Crystal; Symmetry; System; Method; Remark; Result; experiment
Ga2Al5As7; #1; -; PBEsol; -; "calculated widest DOS gap near the Fermi level E_F 1.344 eV; calculated occupied-unoccupied gap 1.344 eV"; -
ZrTe2; #164; 2D sheet, 2 layers; PBE+D3(BJ); -; cleavage energy 0.60 J/m2; -
PtPdSe2S2; #14; (001) slab, 8.4 Å film; PBEsol; -; "average nearest-neighbour interatomic distance 2.278 Å; slab thickness d between the centres of the outermost atoms 6.793 Å; shortest interatomic distance 2.064 Å"; -
C54 TiSi2; -; -; BLYP; doubtful: it includes the strain energy of another functional's geometry; formation energy per atom -0.21 eV atom⁻¹; formation enthalpy = -170.9 kJ/mol, or -0.5904 eV/atom (powder, high-temperature calorimetry)
Zn6SeSTe4; #5; -; revPBE; doubtful: it includes the strain energy of another functional's geometry; formation energy per atom -0.52 eV atom⁻¹; -
BiSbS3; -; sheet; LDA; -; ionization energy 6.15 eV; -
TaNbC2; #123; -; LDA; -; bulk modulus 349 GPa; -
ZrTi3NbN5; #107; substitutional S on the N site (next to 1 Nb and 5 Ti), 10% S; rev-vdW-DF2; -; electronic density of states near the Fermi level (within about 0.4 eV) 0.429 states/eV per atom; -